First-principles data

| Compound | Space group | Case | observed | Theory | Remark | Maximum zone-center phonon frequency (no LO-TO splitting) [cm^-1] |
|---|---|---|---|---|---|---|
| InGaSe2 | Pmn2_1 | - | - | DFT-LDA | without LO-TO splitting | 270 |
| CsIrSe2 | P-3m1 | on the lattice of CsIrS2 | - | optB86b-vdW | without LO-TO splitting | 244 |
| AuPbCl3 | Pm | - | - | DFT (PBEsol) | without LO-TO splitting | 338 |
| Y2Ge2O7 (yttrium pyrogermanate) | C2/m | - | - | DFT (PBEsol) | without LO-TO splitting | 933 |
| ZrTiAs | I4/mmm | at 10 GPa | - | hybrid DFT (HSE06) | without LO-TO splitting | 399 |
| LaHg3Al | I4mm | +1% biaxial strain in the (001) plane | - | hybrid DFT (HSE06) | without LO-TO splitting | 296 |
| Ga4SbPBi2 | I-4 | - | - | DFT (r2SCAN) | without LO-TO splitting | 329 |
| CaLa2Ga3 | P4/mmm | +2.4% uniaxial strain along [001] | - | DFT (r2SCAN) | without LO-TO splitting | 177 |
| Hg2SnSiAs4 | I-42m | - | - | DFT (PBEsol) | without LO-TO splitting | 372 |
| Hf2PTe2 | R-3m | on the lattice of Hf2PSe2 | - | r2SCAN+D3(BJ) | without LO-TO splitting | 380 |
| HfZrS3Se | Pm | +2% uniaxial strain along [001] | - | r2SCAN+D3(BJ) | without LO-TO splitting | 317 |
| ScRuCo2C | P4/mmm | +2% biaxial strain in the (001) plane, other dimensions held | - | hybrid DFT (HSE06) | doubtful; without LO-TO splitting | 573 |
| Cs3TlF4 | R3m | +2% biaxial strain in the (0001) plane, other dimensions held | - | PET-MAD-S 1.6 (machine-learned potential) | without LO-TO splitting | 221 |
| CuAlTe2 (copper aluminum telluride) | I-42d | +3% biaxial strain in the (100) plane, other dimensions held | - | MACE-MPA-0+D3(BJ) (machine-learned potential) | without LO-TO splitting | 288 |
| Rb4SiCN4 | C2/m | on the lattice of K4SiCN4 | - | DFT (r2SCAN) | without LO-TO splitting | 2009 |
| MgLaCuP2 | P3m1 | -2.4% biaxial strain in the (11-20) plane | - | DFT (PBEsol) | without LO-TO splitting | 396 |
| Cu7Ag | Fm-3m | - | - | EAM (force field) | without LO-TO splitting | 263 |
| rock-salt VC | Fm-3m | +3.38% shear strain between [110] and [001] | - | DFT (PBEsol) | without LO-TO splitting | 573 |
| Ru4Al3Si | Pmmm | - | - | PET-OMat-S (machine-learned potential) | without LO-TO splitting | 357 |
| Ga5As4Sb | Imm2 | - | - | DFT (r2SCAN) | without LO-TO splitting | 264 |
| ZnCdSn2P3As | P1 | +2% biaxial strain in the (001) plane | - | MACE-MPA-0 (machine-learned potential) | without LO-TO splitting | 312 |
| Sn5Se3Te2 | Immm | - | - | PET-OMat-S (machine-learned potential) | without LO-TO splitting | 140 |
| Ti2Rh | I4/mmm | -1.2% biaxial strain in the (001) plane | - | PET-OMAD-S (machine-learned potential) | without LO-TO splitting | 335 |
| ZrSbSe | Immm | - | - | DFT (PBEsol) | without LO-TO splitting | 250 |
| WRu3Si2 | P4/mmm | - | - | DFT (PBEsol) | without LO-TO splitting | 418 |
| TiNbGaAl | Pmmm | +2% biaxial strain in the (100) plane, other dimensions held | - | DFT (r2SCAN) | without LO-TO splitting | 310 |
| Ni2Al | Cmc2_1 | at 10 GPa | - | EAM (force field) | without LO-TO splitting | 412 |
| ZrRuPdSi2 | I-4m2 | - | - | DFT (PBEsol) | without LO-TO splitting | 535 |
| LiHSe (lithium hydrogen selenide) | Cc | +0.8% uniaxial strain along [001] | - | DFT (PBEsol) | without LO-TO splitting | 2224 |
| MgZrPtAg | F-43m | - | - | EAM (force field) | without LO-TO splitting | 299 |
| tungstenite (tungsten disulphide) | P6_3/mmc | +1.12% shear strain between [11-20] and [0001] | WS2 (P63/mmc): highest zone-centre phonon = 438 cm⁻¹ (at 300 K, by infrared reflectance, on a pressed pellet) | rev-vdW-DF2 | without LO-TO splitting | 432 |
| TaSi | Cmcm | - | - | DFT (PBEsol) | without LO-TO splitting | 463 |